DFT results

formula & space group & case & theory & remark & result & experiment \\
\hline
Sc4Pt2CuZn & - & (11-20) film, about 9 Å thick ({110} on the underlying cubic axes), with Fe for the outermost Cu & DFT (PBEsol) & - & avg. NN distance r_NN 2.634 Å; thickness between the outermost atoms 7.057 Å; d_NN between a substituted site and the rest of the film 2.487 Å & - \\
AgYCaS₃ & P2₁/m, #11 & - & HSE06 hybrid DFT & - & cell parameter a 7.375 Å; unit-cell edge length b 3.940 Å; lattice constant c 9.547 Å; mass density 4.133 g/cm3; avg. NN distance r_NN 2.647 Å; interaxial angle β in the conventional cell 105.3 degrees & - \\
PbMnTeO₆ & P312, #149 & (11-20) slab, 5.1 Å film & HSE06 hybrid DFT & not the ground state; doubtful: the result may have an error that comes from the set-up or the analysis & maximum site-projected spin moment 2.516 μ_B & - \\
Fe3CoPd2Ni6 & Pm & neutral Ni-on-Pd antisite (next to 2 Co, 4 Fe, 4 Ni and 2 Pd), 24-atom cell & HSEsol & - & N(E) within ~0.4 eV of E_F 0.218 states/eV per atom; degree of spin polarisation around E_F -12.61 %; total spin moment per cell 34.95 μ_B; maximum site-projected spin moment 3.555 μ_B & - \\
Sb₆Se₂Te₇ & P1, #1 & - & rVV10 & - & cell parameter a 4.330 Å; unit-cell edge length b 10.43 Å; lattice constant c 11.46 Å & - \\
InCuNi₂ & I4/mmm, #139 & (1 0 0) slab, 5.8 Å film & DFT (PBEsol) & - & N(E) within ~0.2 eV of E_F 0.539 states/eV per atom & - \\
U2Pd2In & P4/mbm & (100) surface, 3.7 Å film & PET-OMat-S (machine-learned potential) & - & specific surface energy 1.20 J m-2 & - \\
Ag₂Rh₂CaSr₃N₂ & Fmmm, #69 & - & MACE-MPA-0 (machine-learned potential) & - & ΔE_f -0.43 eV/atom & - \\
Ti10TaNbSb4 & I-42m & - & r2SCAN-L & doubtful: it includes the strain energy of another functional's geometry & ΔE_f -0.34 eV/atom & - \\
MoIr5Al4 & P4/mmm & neutral Ir vacancy (site 3 of 3), 40-atom cell, from the pure elements & optB86b-vdW & doubtful: it includes the strain energy of another functional's geometry & E_form 1.47 eV & - \\
Cr₂La₂C₃ & C2/m, #12 & neutral N interstitial (Nᵢ), 28-atom cell & OFR2 & - & N(E) within ~0.4 eV of E_F 0.672 states/eV per atom & - \\
In₈RhSc₂ & P4/mmm, #123 & neutral native In interstitial (Inᵢ), 33-atom cell, from the pure elements & rev-vdW-DF2 & doubtful: it includes the strain energy of another functional's geometry & E_form 2.12 eV & - \\
AlGaPd₆Ba₂ & R-3, #148 & (11-20) slab, 10.0 Å film & DFT (PBEsol) & - & specific surface energy 1.15 J m-2 & - \\
HfZrSeTe3 & Cm & Sb substituting for Te (site 2 of 3), 1 in 18 & rVV10 & - & N(E) within ~0.4 eV of E_F 0.269 states/eV per atom & - \\
Pb₃S₂Se & Immm, #71 & (0 1 0) slab, 12.0 Å film & HSE06 hybrid DFT & - & calculated E_g^dir 1.828 eV & - \\
CuSr₂O₂Br & R-3m, #166 & - & PET-OMat-S (machine-learned potential) & - & volume per atom 22.9 Å^3/atom & volume 22.21 Å³/atom (diffraction) \\
Fe6In2Sn3Pb & Imm2 & - & DFT (PBEsol) & not the ground state & volume per atom 17.4 Å^3/atom & - \\
L12 AuCu3 & Pm-3m & Zn substituting for Au, 1 in 8 & DFT-LDA & doubtful: it includes the strain energy of another functional's geometry & substitution energy -0.08 eV & - \\
Bi8Se5S & C2/m & - & PET-OMAD-S (machine-learned potential) & doubtful: it includes the strain energy of another functional's geometry & mixing enthalpy with respect to R-3m Bi₄Se₃ and R-3m Bi₄S₃ -1.079 meV per atom & - \\
IrLi₂I₃Br₃ & P1, #1 & - & PBEsol+SOC & - & N(E) within ~0.4 eV of E_F 0.480 states/eV per atom & - \\
LiNbO2 & P63/mmc & Mn substituting for Li, 5.56% Mn & r2SCAN+rVV10 & - & total spin moment per cell 4.025 μ_B; maximum site-projected spin moment 4.223 μ_B & - \\
Zn₅ScMg₄ & P4/mmm, #123 & (1 1 0) slab, 9.2 Å film & MS-PBEl & doubtful: the cells may differ in a second way, such as a distortion that only some of them made, so their differences needn't come from the stated change & N(E) within ~0.2 eV of E_F 0.446 states/eV per atom & - \\
Ga₆InAl₅O₁₈ & P1, #1 & - & HSE06 hybrid DFT & - & lowest photon energy hν with α ≥ 10 μm⁻¹ 5.891 eV; optical reflectivity at a wavelength of 589 nm 6.076 %; real refractive index (589 nm) 1.654; imaginary refractive index (589 nm) 0.000; real refractive index (193 nm) 1.885; imaginary refractive index (193 nm) 0.225 & - \\
ThSi2-type YSi₂ & - & Ge dopant on a Si site (GeSi), 1 in 20 & DFT-LDA & doubtful: it includes the strain energy of another functional's geometry & substitution energy 0.15 eV & - \\
AgBaSbSe₃ & P2₁/m, #11 & - & HSE06 hybrid DFT & - & calculated bandgap 1.43 eV & - \\
MgHN & Ama2, #40 & (1 1 0) slab, 8.8 Å film & mBEEF & - & calculated bandgap 2.67 eV & - \\
Zn₅S₂SeTe₂ & Cm, #8 & Cl dopant on a S site (ClS) (site 1 of 2), 1 in 6 & HSE06 hybrid DFT & doubtful: it includes the strain energy of another functional's geometry & substitution energy 1.75 eV & - \\
InCdAgS₃ & Cm, #8 & (0 1 0) slab, 4.1 Å film & HISS & doubtful: it includes the strain energy of another functional's geometry & specific surface energy 0.34 J m-2 & - \\
stannite Cu2CdSiTe4 & I-42m & Zr substituting for Cu, 1 in 8 & r2SCAN meta-GGA & doubtful: the moment doesn't fit the electron count, so bands are partly filled on this k-mesh & total spin moment per cell 1.37 μ_B; maximum site-projected spin moment 0.787 μ_B & - \\
ZrTiTe3 & P21/m & - & PET-OMat-S (machine-learned potential) & - & volume per atom 26.7 Å^3/atom & - \\
vacancy-ordered double perovskite ZrRb₂Cl₆ & - & (1 1 1) slab, 5.8 Å film & r2SCAN meta-GGA & - & ionization potential 7.32 eV & - \\
MoTiHfSi₆ & P2, #3 & Sc dopant on a Ti site (ScTi), 1 in 4 & HSE06 hybrid DFT & - & N(E) within ~0.4 eV of E_F 0.226 states/eV per atom & - \\